First-principles data

Calculations on cubic monocalcium silicate perovskite (at a pressure of 3 GPa) with DFT (r2SCAN) yield a cell volume per atom of 9.0 Å³/atom. Experiment gives CaSiO3 (P-1) at ambient pressure a volume of 12.18 Å³/atom (diffraction).